Simulation summary

Compound & Space group & Case & Method & Remark & Result & expt. \\
\hline
ZrTi₄N₄ & I4/m, no. 87 & - & DFT (r2SCAN) & - & formation energy -1.8 eV/atom & - \\
Pb₂SnCGe₂ & I4̄m2, no. 119 & - & SevenNet-0 (machine-learned potential) & doubtful: it relaxed to a cell whose proportions differ from the given one's by over 8%; without LO-TO splitting & highest zone-center phonon frequency 400 cm-1 & - \\
Au₂RuAg & I4̄m2, no. 119 & - & DFT (LDA) & - & volume 16 Å³/atom & - \\
ZrTiSe4 & P2/m & +1.5% biaxial strain in the (100) plane & rVV10 & - & volume 25 Å³/atom & unstrained ZrTiSe4 (P2/m): volume = 23.13 Å³/atom (diffraction) \\
LiCsS & R3̄m, no. 166 & - & DFT-PBEsol & without LO-TO splitting & highest zone-center phonon frequency 423 cm-1 & - \\
Pb4ZnS3Se2 & R3m & - & MS-B86bl & - & hole mass (harmonic mean over directions) 0.766 m_e & - \\
Cu₈Ge & I4/mmm, no. 139 & - & r2SCAN+D3(BJ) & - & volume 12 Å³/atom & - \\
Li₂PdBa & R3̄m, no. 166 & - & DFT (r2SCAN) & - & density 4.207 g/cm³; mean distance to the nearest neighbour 2.807 Å; lattice constant a 4.523 Å; lattice constant c 17.22 Å; mean distance from the Li site to its 10 nearest neighbours 3.020 Å & - \\
LaAl₄ & I4/mmm, no. 139 & at the lattice parameters of Mg₄La & DFT-PBEsol & - & density of states within about 0.2 eV of the Fermi level 0.651 states/eV per atom; Drude plasma energy (mean over directions) 5.283 eV; resistivity times mean free path, ρλ (mean over directions) 11.71 10⁻¹⁶ Ω m²; resistivity times mean free path, ρλ (in the basal plane) 12.66 10⁻¹⁶ Ω m²; resistivity times mean free path, ρλ (along c) 10.18 10⁻¹⁶ Ω m² & - \\
ZrTa2 & Fd-3m & - & hybrid DFT (HSE06) & - & volume 20 Å³/atom & - \\
In₂Ti₂N & R3̄m, no. 166 & - & DFT-PBEsol & - & density of states within about 0.2 eV of the Fermi level 0.529 states/eV per atom; shear modulus (Hill average) 57.88 GPa; Young's modulus (Hill average) 148.7 GPa; elastic constant C11 189.7 GPa; elastic constant C12 45.10 GPa; elastic constant C13 88.23 GPa & - \\
Zr2TaRu6In3 & Cmmm & - & N12 & - & volume 16 Å³/atom & - \\
GaNbTi₂ & Fm3̄m, no. 225 & - & DFT-PBEsol & without LO-TO splitting & highest zone-center phonon frequency 250 cm-1 & - \\
CaSrSTe & R3m & - & AFQMC & - & cohesive energy 4.375 eV/atom & - \\
ScMn2Si2 & I4/mmm & on the lattice of ErMn2Si2 & DFT-PBEsol & - & mean distance to the nearest neighbour 2.469 Å; mean distance from the Sc site to its 16 nearest neighbours 3.077 Å & - \\
AlB3N4 & P-43m & at 8 GPa & TM & - & volume 7 Å³/atom & - \\
MgSO4 & Cmcm & - & PET-OMAD-S (machine-learned potential) & - & bulk modulus 70 GPa & bulk modulus = 64.11 GPa (neutron powder diffraction to 6.4 GPa at room temperature) \\
MgCu₂GeSSe₃ & Cm, no. 8 & at 2 gigapascals & PET-OMat-S (machine-learned potential) & - & lowest optical phonon at the zone centre (negative if imaginary) 52.59 cm⁻¹ & - \\
Zn₅S₄Te & I4̄m2, no. 119 & - & r2SCAN+D3(BJ) & without LO-TO splitting & highest zone-center phonon frequency 326 cm-1 & - \\
Ca2SeH2 & I4/mmm & - & DFT (LDA) & - & elastic constant C13 27.93 GPa; elastic constant C33 94.09 GPa; elastic constant C44 27.37 GPa; Poisson's ratio (Hill average) 0.247; longitudinal speed of sound in a polycrystal 5.495 km/s; transverse speed of sound in a polycrystal 3.186 km/s & - \\
In₂SrBa₂As₄ & C2/m, no. 12 & - & PBE0 & - & volume 30 Å³/atom & - \\
Au₂ZnGeS₂Se₂ & C2, no. 5 & - & DFT-PBEsol & - & lowest optical phonon at the zone centre (negative if imaginary) 45.42 cm⁻¹ & - \\
Al₃GaIn₂As₆ & P3m1, no. 156 & - & PET-OMat-S (machine-learned potential) & - & mean lattice thermal conductivity at 300 K 15.36 W/(m K); lattice thermal conductivity across the c axis at 300 K 18.79 W/(m K); lattice thermal conductivity along the c axis at 300 K 8.499 W/(m K); mean lattice thermal conductivity at 300 K with a single isotope of each element 15.40 W/(m K) & - \\
FeMgO₄ & Pnc2, no. 30 & at the lattice parameters of MgRuO₄ & MACE-MPA-0 (machine-learned potential) & - & lowest optical phonon at the zone centre (negative if imaginary) 111.0 cm⁻¹ & - \\
OsAu5 & Cmmm & - & MACE-MPA-0 (machine-learned potential) & - & formation energy 0.4 eV/atom & - \\
In2NAs & P3m1 & - & DFT (r2SCAN) & doubtful & phonon-limited resistivity at 300 K 61 μΩ cm & - \\
LuAgO & P4/nmm & - & DFT-PBEsol & - & highest zone-centre vibration of the computed cell 627.4 cm⁻¹ & - \\
KNa2POS3 & Cm & +1.5% biaxial strain in the (001) plane & DFT (r2SCAN) & - & longest distance from O to its first shell of neighbours 1.531 Å; strain normal to the (001) plane -2.187 % & - \\
Ag₅Sr & F4̄3m, no. 216 & at 2 gigapascals & PET-OMat-S (machine-learned potential) & without LO-TO splitting & highest zone-center phonon frequency 218 cm-1 & - \\
Ga₂TiMg & P4/mmm, no. 123 & uniaxial [001] strain of +1.6%, laterally clamped & DFT (r2SCAN) & - & mean distance to the nearest neighbour 2.840 Å; shortest distance from Ti to its first shell of neighbours 2.840 Å; longest distance from Ti to its first shell of neighbours 2.883 Å & - \\
IrCoTa₂Zr₂Si₄ & C222, no. 21 & - & BLYP & - & net magnetic moment 0.1 μB/atom & - \\
MoF₃ (molybdenum trifluoride) & R3̄c, no. 167 & - & mBEEF & not the ground state & formation energy -2.5 eV/atom & - \\